[vdW-DF-cx] antifluorite Mg2Sn (Fm-3m): volume = 26 Å³ per atom [lab value: volume 25.80 Å³/atom (diffraction)]
[DFT-PBE] ZrO2 (zirconium dioxide) (Pbcn): calculated band gap = 4.4 eV [lab value: ZrO2 (phase not stated): band gap 5.8 eV]
[DFT-PBE] CuAu-I-type Ga2SbAs, biaxial ε∥ = +0.8%, (110) plane: strain normal to the (110) plane = -0.740 %
[DFT-PBEsol] InVO4 (indium vanadate) (Cmmm): volume = 11 Å³ per atom [lab value: InVO4 (Cmcm): volume 13.53 Å³/atom (diffraction)]
[DFT-r2SCAN] SnTiBa2O6 (P4/mmm), biaxial ε∥ = +1%, (001) plane: energy relative to the unstrained cell = 2.422 meV/atom, mean in-plane stress, positive in tension = 3.170 GPa
[DFT-r2SCAN] inverse spinel magnesium gallate (Imma), -1.6% uniaxial strain parallel to [010]: volume = 10 Å³ per atom
[MS2] TaScS2Te2 (P3m1): density of states within about 0.2 eV of the Fermi level = 0.654 states/eV per atom
[DFT-PBE] GaMn3Y3 (Cmcm): lattice constant a = 4.466 Å, lattice constant b = 10.37 Å, lattice constant c = 12.43 Å
[rev-vdW-DF2] Si5C4Sn (R3m), under 4.5 GPa: density of states within about 0.2 eV of the Fermi level = 0.223 states/eV per atom
[DFT-PBE] Au3Bi2PS6 (P-3m1): density = 8.346 g/cm³, mean distance to the nearest neighbour = 2.704 Å, lattice constant a = 3.905 Å, lattice constant c = 18.56 Å, mean distance from the Au site to its 6 nearest neighbours = 2.703 Å
[DFT-PBEsol] Al2ScBiO6 (I-42m), under 16 GPa: mean electron effective mass = 0.29 electron masses
[r²SCAN+rVV10] ReCl6 (rhenium hexachloride) (R-3), under 4 GPa: volume = 21 Å³ per atom
[DFT-PBE] Ba4OBr6 (P63mc), under uniaxial strain of -2.25% in the [0001] direction, other dimensions fixed: calculated band gap = 4.2 eV
[DFT-PBE] Cd3AgRu3Co (P4mm): volume = 17 Å³ per atom
[PBEsol0] Mg2Zn2S3Se (P3m1): calculated band gap = 3.6 eV
[DFT-PBEsol] Cu5Co6Ru3 (P3m1): lattice constant a = 2.555 Å, lattice constant c = 28.48 Å, density = 10.05 g/cm³, mean distance to the nearest neighbour = 2.478 Å, shortest distance from Co to its first shell of neighbours = 2.404 Å, longest distance from Co to its first shell of neighbours = 2.555 Å